Simulation summary

## GeTe4Zr [Cmc2_1, no. 36]
HSE06 hybrid DFT results
calculated energy band gap: 0.60 eV
expt.: band gap = 0.5 eV (photoresponse onset)

## Cs2InGaTeS3 [C2/c]
r2SCAN+rVV10 results
calculated energy band gap: 2.69 eV

## Zn7BeTeSe7 [P3m1]
HSE06 hybrid DFT results
calculated energy band gap: 1.48 eV

## LiNbO3-type magnesium metastannate
DD-RSH-CAM with spin-orbit coupling results
calculated energy band gap: 5.56 eV
expt.: MgSnO3 (phase not stated): optical gap = 3.38 eV (film, direct allowed, spray-deposited from 1:1 Mg:Sn solution, annealed at 500 C, Tauc plot)

## LaN3PaTi [Imm2, no. 44]
r2SCAN meta-GGA results
calculated energy band gap: 0.00 eV

## gallium nitride [P4/nmm, no. 129]
HSE06 hybrid DFT results
calculated energy band gap: 2.08 eV
expt.: GaN (hexagonal, P63mc): band gap = 3.44 eV (298 K)

## Li4Bi3SbSe8 [R-3m]
DD-r2SCANH with spin-orbit coupling results
calculated energy band gap: 1.46 eV

## hafnium carbodiimide [Pbcn, no. 60]
HSE06 hybrid DFT results
calculated energy band gap: 4.12 eV

## Al13Hf2NaSiTa2 [P4/nmm, no. 129]
DFT (PBEsol) results
calculated energy band gap: 0.00 eV

## BaCaLi4N6Si2Sr [P1, no. 1]
r2SCAN meta-GGA results
calculated energy band gap: 2.63 eV

## KAu3Pb6 [P21/m]
r2SCAN meta-GGA results
calculated energy band gap: 0.00 eV

## LiCdAl3As4 [P-43m]
DD-r2SCANH with spin-orbit coupling results
calculated energy band gap: 2.11 eV

## GaGeNaO4 [I-4, no. 82]
HSE06 hybrid DFT results
calculated energy band gap: 5.29 eV

## I18Pb8Tb18Ti [Cm, no. 8]
r2SCAN+rVV10 results
remark: 4f levels left out
calculated energy band gap: 0.00 eV

## barium calcium carbonate [P2_1/m, no. 11]
HSE06 hybrid DFT results
calculated energy band gap: 6.72 eV

## Al10LiMg4NaTe20 [I-4, no. 82]
HSE06 hybrid DFT results
calculated energy band gap: 2.82 eV

## CdInLiS3 [Cm, no. 8]
HSE06+D3 results
calculated energy band gap: 2.06 eV

## AuIn3O6 [P-1, no. 2]
HSE06 hybrid DFT results
calculated energy band gap: 2.58 eV

## AgO12Th2V3 [I4_1/amd, no. 141]
HSE06 hybrid DFT results
calculated energy band gap: 2.91 eV

## CrGe7Ni8O48Te8 [P1, no. 1]
r2SCAN+U results
calculated energy band gap: 1.15 eV

## Ca3Ge5La2 [Cmcm, no. 63]
r2SCAN meta-GGA results
calculated energy band gap: 0.00 eV

## AuLi11Mo6O24 [P1, no. 1]
HSE06 hybrid DFT results
calculated energy band gap: 4.52 eV

## Fe8GaGe2 [Immm, no. 71]
r2SCAN meta-GGA results
calculated energy band gap: 0.00 eV

## K2Pt2In [C2/c]
HSE06 hybrid DFT results
calculated energy band gap: 0.00 eV